Simulation summary

When triclinic copper(II) tungstate is calculated with vdW-DF2 (remark: in its own antiferromagnetic order), the magnetization M is 0.00 μB/atom.

We ran BLYP on B27 iron monoboride and found that its magnetization M is 0.60 μB/atom. In experiments on it, the saturation moment per atom is 0.56 μB (extrapolated to 0 K).

When MgNi3C (Pm-3m) is calculated with BEEF-vdW, the magnetization M is 0.00 μB/atom.

When skutterudite LaRu4P12 is calculated with revTPSS, the magnetization M is 0.00 μB/atom.

When vanadyl molybdate (VMoO5) (P4/n) is calculated with r²SCAN+rVV10 (remark: in its own antiferromagnetic order), the magnetization M is 0.00 μB/atom.

We ran rVV10 on EuIrGe3 (I4mm) (remark: in its own antiferromagnetic order) and found that its magnetization M is 0.00 μB/atom. In experiments on it, the saturation moment per atom is 1.4 μB (single crystal, in a saturating field, high-field magnetization).

When cuprous fluoride (CuF) (F-43m) is calculated with LAK, the magnetization M is 0.03 μB/atom.

When uranium trisilicide (USi3) (Pm-3m) is calculated with BLYP, the magnetization M is 0.00 μB/atom.